First-principles data

[DFT-PBEsol] HfTaWMo (Pm), on the lattice of TiTaWMo: electron-phonon coupling constant λ = 0.629, electrons' mean free path at 300 K = 5.488 nm
[DFT-r2SCAN] RhRuHf₂ (Fm3̄m), lattice parameters set to Ti₂RuRh values: electron-phonon coupling constant λ = 0.441, electrons' mean free path at 300 K = 6.981 nm
[DFT-r2SCAN] WTa (Pmm2): electron-phonon coupling constant λ = 0.982, electrons' mean free path at 300 K = 1.991 nm
[DFT-r2SCAN] CdMg₃ (Pm3̄m): electron-phonon coupling constant λ = 0.332, electrons' mean free path at 300 K = 18.49 nm
[DFT-PBEsol] NiPtSi (P3m1), +3.6% [11̄00] uniaxial strain, lateral dimensions fixed: electron-phonon coupling constant λ = 0.266, electrons' mean free path at 300 K = 10.39 nm
[DFT-r2SCAN] V₂TaN (C2/m): electron-phonon coupling constant λ = 0.365, electrons' mean free path at 300 K = 6.105 nm
[DFT-PBEsol] GeP2 (Pa-3): electron-phonon coupling constant λ = 0.321, electrons' mean free path at 300 K = 12.65 nm
[DFT-PBEsol] rock-salt TaC (Fm3̄m), +4.5% [110] uniaxial strain, lateral dimensions fixed: electron-phonon coupling constant λ = 0.973, electrons' mean free path at 300 K = 3.552 nm [lab value: unstrained TaC (rock salt, Fm-3m): electron–phonon coupling constant 0.65 (powder, by McMillan's formula, specific heat and Tc with McMillan formula)]